Simulation summary

hexagonal Mg$_3$La$_3$Pt$_2$Pd [P$\bar{6}$2m] by r2SCAN+SOC => volume 23.6 Å³ per atom
orthorhombic KSr$_2$BiO$_5$ [Immm] by HSE06 => volume 16.9 Å³ per atom
tetragonal RhNi$_2$Si$_3$ [P4/mmm] by GGA-PBEsol => volume 11.6 Å³ per atom
orthorhombic Co$_2$Pt$_2$NiAl$_5$ [Amm2] by HSE06 => volume 12.9 Å³ per atom
hexagonal CrMoPt$_6$ [P$\bar{6}$m2] by MACE-MPA-0 (machine-learned potential) => volume 15.1 Å³ per atom
monoclinic cesium tetrafluoroarsenate(III) (CsAsF$_4$) [C2] by SevenNet-l3i5 (machine-learned potential) => volume 22.5 Å³ per atom [experiment: CsAsF4 (P21): volume 21.10 Å³/atom (diffraction)]
tetragonal Cs$_4$Sn$_3$PbBr$_{12}$ [I4/m] by MACE-MPA-0 (machine-learned potential) => volume 41.0 Å³ per atom
YbCeSe3 [Cmcm] by GGA-PBEsol => volume 25.2 Å³ per atom [experiment: volume 25.98 Å³/atom (diffraction)]
cubic V$_6$CoPd [Pm$\bar{3}$] by MACE-MPA-0 (machine-learned potential) => volume 13.1 Å³ per atom
cubic WSTe [F$\bar{4}$3m] by GGA-PBEsol => volume 21.8 Å³ per atom
MgZr3Pt2PdIn2 [Amm2] by SevenNet-0 (machine-learned potential) => volume 19.6 Å³ per atom
rhombohedral Ti$_2$Co$_3$Ir$_3$ [R$\bar{3}$m] by SOGGA => volume 12.7 Å³ per atom